Within LDA, a sheet of beta-GaSe (space group P63/mmc) (4 layers) is found to have a CBM depth below vacuum of 4.50 eV. Measurements on GaSe (phase not stated) find an electron affinity of 3.35 eV.
NaPd₂O₃ (space group R3̄m) was studied in SCAN (remark: doubtful: it includes the strain energy of another functional's geometry), where its heat of formation equals -0.98 eV per atom.
Ni₂AsBi (112̄0) (space group P6̄m2) (3.8 Å film) was studied in PBEsol, where its mean nearest-neighbour distance equals 2.359 Å, its slab thickness between the outermost nuclei equals 2.850 Å and its closest atom–atom distance equals 2.290 Å.
A sheet of GaS (space group P63mc) (2 layers) was studied in RPBE+D3, where its calculated bandgap equals 2.17 eV. Experiment gives GaS (hexagonal layered, P63/mmc) an optical gap of 3.02 eV (few layers, film, 2 layers, UV-visible absorption spectroscopy).
The (010) surface of TiO2-II (space group Pbcn) (5.4 Å film) was studied in LDA, where its calculated bandgap equals 2.75 eV. Experimentally, TiO2 (Pbcn) has a band gap of 3.18 eV (powder, nanostructure, valence-loss EELS and UV-VIS diffuse reflectance).
Within MACE-MPA-0+D3(BJ) (machine-learned potential), a neutral V_{Ga} center (site 2 of 2) in AgCuGa₂Se₄ (space group I4̄) (32-atom cell, from the pure elements) is found to have a formation energy of 2.53 eV.
TaW₂N₃ (112̄0) (space group P6̄m2) (7.3 Å film) was studied in rev-vdW-DF2, where its calculated bandgap equals 0.00 eV.
Within LDA, a C_{N} center (site 1 of 6) in InGa₅N₆ (space group P3m1) (1 in 18) (remark: doubtful: it includes the strain energy of another functional's geometry) is found to have a substitution energy of 4.22 eV.
Within RPBE+D3, fcc Al (1 1 1) (11.5 Å film) is found to have an electron work function of 4.02 eV. Experimentally, it has a work function of 4.25 eV (fcc, (111) face).
Mg₃Zn₂O₅ (space group R3̄m) was studied in PBE0, where its calculated maximum gap around the Fermi energy equals 5.170 eV and its calculated electronic gap between occupied and empty levels equals 5.170 eV.
ThSi2-type BaGe₂ (space group I4₁/amd) was studied in r2SCAN (remark: doubtful: it includes the strain energy of another functional's geometry), where its heat of formation equals -0.56 eV per atom.
A nanosheet of InS (space group P6₃/mmc) (2 layers) was studied in PBE+D3(BJ), where its cleavage energy Ecl equals 0.30 J/m².
Within PBEsol, SrTiO3 (space group P4mm) is found to have an average electronic part of the relative permittivity of 6.265 and an isotropically averaged refractive index n(λ → ∞) of 2.503. In experiments on SrTiO3 (Pm-3m), the refractive index is 2.41 (visible light). In experiments on SrTiO3 (perovskite, Pm-3m), the electronic permittivity is 5.2.
Within r2SCAN, InGa₂Al₃P₆ (space group Cm) (remark: doubtful: it includes the strain energy of another functional's geometry) is found to have a mixing energy relative to GaAlP₂ and InAlP₂ in the R3m structure of -1.985 meV/atom.
Lu substituting for Y in C15 YFe2 (space group Fd-3m) (1 in 8) was studied in PBE, where its cell length a equals 7.245 Å, its mean dopant–neighbour distance over the 16 closest atoms equals 3.021 Å and its volume change per atom equals -0.697 %.
Ta₂V₃CN₄ (space group I4/mmm) was studied in PBEsol, where its N(E) within ~0.2 eV of EF equals 0.621 states/eV per atom.
The (001) surface of rock-salt PbSe (space group Fm-3m) (12.4 Å film) was studied in r2SCAN, where its VBM depth below vacuum equals 4.69 eV.
Within PBEsol, a Cu_{Ni} center in C15b CaMgNi₄ (1 in 16) is found to have a cell length a of 6.923 Å, a mean dopant–neighbour distance over the 6 closest atoms of 2.469 Å and a volume change per atom of 0.620 %.
A neutral Mo_{Te} center in WMoSe₂Te₂ (space group P6̄m2) (24-atom cell, from the pure elements) was studied in PBE (remark: doubtful: it includes the strain energy of another functional's geometry), where its formation energy equals 3.55 eV.
The (11-20) surface of Sr2N (space group R-3m) (5.7 Å film) was studied in PET-OMAD-S (machine-learned potential), where its surface energy γ equals 0.52 J/m².
Within PBEsol, the (110) surface of W2MoSi6 (space group C2/m) (8.5 Å film) is found to have an electron work function of 4.73 eV.
Within BLYP, a Zn_{Mg} center in MgRuSn₄ (space group I4/mcm) (1 in 4) (remark: doubtful: it includes the strain energy of another functional's geometry) is found to have a substitution energy of 0.64 eV.
Within PBE, In2PSb (space group R3m) is found to have a N(E) within ~0.2 eV of EF of 0.058 states/eV per atom.
Within PBEsol, beta-CsCl is found to have a cell volume per atom of 41.1 A^3/atom. Experiment gives it a volume of 43.24 Å³/atom (diffraction).
SnGeSi₈C₁₀ (space group C222) was studied in PET-OMat-S (machine-learned potential), where its heat of formation equals -0.06 eV per atom.
Sn₄Te₃S (space group Pm3̄m) was studied in r2SCAN, where its cell volume per atom equals 30.5 A^3/atom.
Within PBE+D3(BJ), a neutral Sn_{Se} center (next to 3 Sn) in SnZnSe₂ (space group R3m) (28-atom cell) is found to have a calculated electronic gap between occupied and empty levels of 0.000 eV and a calculated maximum gap around the Fermi energy of 0.216 eV.
Within LDA, tetragonal rutile VO₂ (0 0 1) (4.3 Å film) (remark: doubtful: it includes the strain energy of another functional's geometry) is found to have a surface energy γ of 1.88 J/m².
Within rev-vdW-DF2, an I_{Te} center (next to 3 Sc) in Sc₂Ge₂Te₅ (space group P3̄m1) (1 in 20) is found to have a cell length a of 4.159 Å, a c lattice constant of 17.14 Å, a mean dopant–neighbour distance over the 3 closest atoms of 2.964 Å and a volume change per atom of -0.082 %.
Within PBEsol, LaLuO₃ (space group P2₁/m) is found to have a cell volume per atom of 14.2 A^3/atom.
A neutral Fᵢ center in TaSiC₂ (space group P6₃mc) (32-atom cell) was studied in PBEsol, where its N(E) within ~0.4 eV of EF equals 0.328 states/eV per atom.
A C_{N} center (next to 5 Hf and 1 Zr) in HfZrN₂ (space group P4/nmm) (1 in 16) was studied in SevenNet-l3i5 (machine-learned potential), where its substitution energy equals 1.29 eV.